Computed values

HSE06@PBE gives NaSbF6 in Fm-3m (+3% [111] uniaxial strain) a calculated band gap of 7.69 eV. GW (G0W0 from PBE) predicts that CaF2 in Fm-3m (20 GPa) has a calculated band gap of 11.57 eV. In experiments on CaF2 (Fm-3m) at ambient pressure, the band gap is 11.8 eV. HSE06@PBE predicts that periclase (MgO) has a calculated band gap of 6.52 eV. When MgO (Fm-3m) is measured, the band gap is 7.8 eV. HSE06@PBE predicts that 3C-SiC in F-43m (+1% uniaxial strain along [001]) has a calculated band gap of 2.19 eV. In experiments on unstrained SiC (F-43m), the band gap is 2.3 eV. WC gives layered LiCoO2 in R-3m a calculated band gap of 0.89 eV. HSE06 gives Mg2Si in Fm-3m a calculated band gap of 0.57 eV. As measured, it has a band gap of 0.77 eV (cubic). r²SCAN gives ordered Sc0.5Al0.5N in P3m1 (+1.2% (0001) biaxial strain) a calculated band gap of 3.75 eV. HSE06 gives KVF3 in Pm-3m (on the lattice of KMgF3) a calculated band gap of 3.08 eV. PBEsol predicts that AlB2-type MgB2 in P6/mmm (-0.5% [11-20] uniaxial strain) has a calculated band gap of 0.00 eV. As measured, unstrained MgB2 (P6/mmm) has a band gap of 0 eV (a metal, no gap). WC predicts that rhombohedral LaAlO3 has a calculated band gap of 3.89 eV. When it is measured, the band gap is 5.6 eV (perovskite). rev-vdW-DF2 predicts that AgCu2In in P-6m2 has a calculated band gap of 0.00 eV. PBEsol gives rock-salt PbSe (-0.8% (001) biaxial strain) (remark: doubtful: the gap is so narrow that the bands may be crossed or inverted) a calculated band gap of 0.11 eV. As measured, unstrained PbSe (cubic, Fm-3m) has a band gap of 0.28 eV. GW (G0W0 from PBE) gives zinc-blende CdTe (+3.6% (001) biaxial strain) a calculated band gap of 1.16 eV. Experimentally, unstrained CdTe (cubic, F-43m) has a band gap of 1.45 eV. HSEsol predicts that delafossite CuGaO2 in R-3m has a calculated band gap of 2.40 eV. Measurements on CuGaO2 (R-3m) find a band gap of 2.55 eV (powder, optical absorption). TPSS predicts that ordered Sc0.5Ga0.5N in P3m1 (15 GPa) has a calculated band gap of 2.23 eV. PBEsol predicts that vacancy-ordered double perovskite Cs2WCl6 has a calculated band gap of 0.00 eV. PBE0@PBE predicts that perovskite KTaO3 (+2.4% (001) biaxial strain) has a calculated band gap of 4.45 eV. In experiments on unstrained KTaO3 (Pm-3m), the band gap is 3.5 eV (powder, diffuse reflectance). LAK gives Sc3PbSe4 in Pm-3m a calculated band gap of 0.00 eV. HSE06 gives wurtzite InP a calculated band gap of 1.56 eV. As measured, InP (P63mc) has a band gap of 1.42 eV (nanostructure, 300 K, photoluminescence). WC predicts that Y2ScInN4 in R-3m has a calculated band gap of 0.77 eV. r²SCAN gives ordered Ge0.5Si0.5O2 in I-4 a calculated band gap of 5.51 eV. PBE0@PBE predicts that SrCP2 in R-3m has a calculated band gap of 2.17 eV. rSCAN predicts that B2NP in P3m1 (at 4.5 GPa) has a calculated band gap of 0.60 eV. LDA predicts that BeSnS2 in P-4m2 (lattice fixed to that of BeZnS2) has a calculated band gap of 0.00 eV.